Crystal  Symmetry  System  Method  Remark  Result  experiment
CsO8Te3Y  #148  -  B3LYP  -  calculated band gap 5.08 eV  -
alpha-MgH2  P42/mnm  on the r2SCAN structure  DD-r2SCANH  -  calculated least direct gap 7.13 eV  -
MnP-type NiSi  #62  -  revPBE+D3  -  formation energy -0.63 eV per atom  formation enthalpy -85.3 kJ/mol, or -0.442 eV/atom (298 K)
austenitic GaMnNi2  -  -  r2SCAN  -  lattice constant a 5.770 Å  a = 5.82 Å (L2_1 Heusler, approximate, above martensitic transformation temperature, neutron diffraction)
chalcopyrite CuInSe2  #122  -  optB88-vdW  -  formation energy -0.43 eV per atom  formation enthalpy -200 kJ/mol, or -0.52 eV/atom
Cu2O(SO4)  C2/m  -  PBE0  -  spin moment of Cu 0.75 μB  ordered moment 0.86 μB (monoclinic dolerophanite, for Cu, 1.5 K, neutron powder diffraction)
EuGeLi2S4  #121  -  HSE06  -  calculated band gap 2.20 eV  band gap 2.54 eV
Cu2ZnSnS4  I-4  -  BLYP  -  formation energy -0.49 eV per atom  formation enthalpy -467.6 kJ/mol
filled skutterudite CeRu4Sb12  -  -  BLYP  -  calculated band gap 0.00 eV  optical gap 0.05 eV (charge hybridization gap, metallic conduction, low temperature, optical conductivity)
Heusler AlHfPd2  #225  -  revPBE  -  formation energy -0.80 eV per atom  -
layered perovskite Nd2O7Ti2  -  -  B3LYP  -  static dielectric constant 37.6  static permittivity 36.5 ((110) layered perovskite, at microwave frequency)
smithsonite (CO3Zn)  #167  -  r2SCAN0  -  calculated band gap 7.13 eV  -
L12 Al3U  -  -  revPBE  -  formation energy -0.17 eV per atom  formation enthalpy -114.2 kJ/mol (cubic, 298 K)
perovskite O3TiY  #62  -  PBEsol  without LO-TO splitting  highest zone-center phonon frequency 542 cm⁻¹  highest zone-centre phonon 650 cm⁻¹ (single crystal, 80 K, polarized Raman scattering)
sulvanite Cu3NbS4  P-43m  on the r2SCAN structure  PBEsol with its own U and V  -  calculated band gap 1.77 eV  -
rock-salt EuSe  #225  -  AM05  -  lattice constant a 5.986 Å  a = 6.195 Å
hexagonal B2Re  -  -  B3LYP  -  lattice constant a 2.918 Å; lattice constant c 7.494 Å  a = 2.9, c = 7.478 Å (hexagonal, powder)
TlAsSe2  P21/c  -  r2SCAN0  -  calculated band gap 2.48 eV  -
FeO3Si orthopyroxene  -  -  r2SCAN+D4  -  spin moment of Fe 3.46 μB  -
Ruddlesden–Popper O7Sr3Ti2  -  structure from r2SCAN relaxation  CAM-B3LYP  -  calculated least direct gap 6.74 eV  -
scheelite O4SrW  -  -  r2SCAN0  the highest of several in any direction  LO phonon at Γ 940 cm⁻¹  -
hexagonal perovskite Ba5O15Ta4  -  structure from r2SCAN relaxation  evGW0  -  calculated band gap 5.33 eV  band gap 4.5 eV (powder, diffuse reflectance)
CsCl-type IrZr  -  -  r2SCAN0  -  volume 17.9 Å³ per atom  volume 18.26 Å³/atom (diffraction)
Ga3Rh  #136  -  MS2  -  volume 17.1 Å³ per atom  Ga3Rh (Cmc21): volume 15.56 Å³/atom (diffraction)
OTeTh  #129  structure from r2SCAN relaxation  DD-r2SCANH with spin-orbit coupling  it relaxed far from the starting structure  calculated band gap 1.37 eV  optical gap 1.45 eV (at an unstated temperature, by optical absorption, on a single crystal)
forsterite (Mg2SiO4)  Pnma  -  HSE06+D3  -  elastic constant C33 350 GPa; elastic constant C44 87.7 GPa; elastic constant C66 74.6 GPa  -
Li2SO4·H2O  #4  -  BEEF-vdW  -  lattice constant a 5.555 Å; lattice constant b 4.957 Å; lattice constant c 8.292 Å; cell angle β 107.63 degrees  a = 5.448, b = 4.834, c = 8.141 Å (single crystal, 90 K, single-crystal X-ray diffraction, on the paper's own axes)
HfRh  Pm-3m  -  r2SCAN  -  longitudinal speed of sound 4.00 km/s; transverse speed of sound 1.22 km/s; Debye temperature 139 K  HfRh (phase not stated): Debye temperature 270 K (calorimetric, annealed 3 h at 1600 °C, low-temperature specific heat)
RbCuZrS3  Cmcm  -  PBE0  -  calculated band gap 2.23 eV  band gap 1.44 eV (diffuse reflectance)
CaB4O7  P21/c  -  HSEsol  -  lattice constant a 7.781 Å; lattice constant b 9.813 Å; lattice constant c 14.315 Å; cell angle β 121.27 degrees  -
AlCCr2 MAX phase  -  -  r2SCAN, at 300 K with vibrations  -  volume 11.4 Å³ per atom  -
NaP2S6Yb  #2  -  HSE06  -  net magnetic moment 0.10 μB per atom  -